First-principles data

orthorhombic HgZnSe2 (Pna21) by r2SCAN+D4 -> computed E_gap 0.52 eV
SrInSnH (P3m1) by DFT (r2SCAN) -> computed E_gap 0.66 eV
chalcopyrite magnesium silicon phosphide, uniaxial strain ∥ [110]: +2% by BLYP -> computed E_gap 1.65 eV [observed: unstrained MgSiP2 (chalcopyrite, I-42d): band gap = 2.34 eV (UV-vis-NIR transmittance)]
SnGe2Br6 (C2/m) by evGW0@r2SCAN -> computed E_gap 3.17 eV
Co5Pd (P-3m1) by hybrid DFT (HSE06) -> computed E_gap 0.00 eV
Sc8Zr2ZnHg (I4/mmm), -2% uniaxial strain along [110] by hybrid DFT (HSE06) -> computed E_gap 0.00 eV
orthorhombic In4GaAsSb4 (Imm2) by DFT (r2SCAN) -> computed E_gap 0.00 eV
Ir4Fe (R-3m) by r2SCAN-L -> computed E_gap 0.00 eV
monoclinic HgIn2PbCl4 (C2/m) by PBE0+SOC -> computed E_gap 2.40 eV
rhombohedral Zn6PbS6Se (R3m) by WC -> computed E_gap 0.00 eV
tetragonal YTi2N3 (I4/mmm) by rMS-RPBEl -> computed E_gap 0.00 eV
monoclinic TaW2ReP4 (C2) by HSE12s -> computed E_gap 0.00 eV